## WC-type ZrSe (space group P-6m2), neutral H interstitial, 54-atom cell
GFN1-xTB (tight binding) results
density of states within about 0.4 eV of the Fermi energy: 2.979 states/eV per atom

## In2PAs(11-20) slab (space group No. 187), 3.9 Å thick film
HSE06 hybrid DFT results
calculated Eg: 0.00 eV

## Hf4ZnGa (space group P4/mcc), (101) surface, 4.0 Å film
HSE06 hybrid DFT results
electron work function: 3.78 eV

## LaScO3 (lanthanum scandium oxide) (space group No. 187), substitutional Mg impurity at the Sc site, 1-in-12 replacement
DFT-LDA results
calculated widest gap in the density of states around EF: 1.304 eV
calculated energy gap between occupied and unoccupied states: 0.000 eV
measured: undoped LaScO3 (Pnma): band gap 6.0 eV (onset of optical conductivity)

## AgC2N3 (silver(I) dicyanamide) (space group No. 62), substitutional Mg impurity at the Ag site, 1-in-8 replacement
DFT (PBEsol) results
remark: doubtful: the cell isn't fully relaxed
substitution energy E_sub: -2.17 eV

## NiCu3RhTa (space group No. 160)
MACE-MPA-0 (machine-learned potential) results
Hill-averaged shear modulus GH: 86.69 GPa
Hill-averaged Young's modulus: 227.4 GPa
frequency of the highest optical mode at Γ in the computed cell: 350.7 1/cm
formation energy referenced to the F-43m phases of TaRhNi4 and TaRhCu4: 5.487 meV per atom
Poisson's ratio (Voigt–Reuss–Hill average): 0.311
polycrystalline longitudinal elastic wave velocity vl: 5.216 km/s

## VTiSrO5 (space group No. 15), substitutional La impurity at the Sr site, 1-in-4 replacement
r2SCAN meta-GGA results
substitution energy E_sub: -1.03 eV

## AlZn4Pd5(110) slab (space group No. 123), 6.6 Å thick film
r2SCAN meta-GGA results
E_surf: 1.32 J m⁻²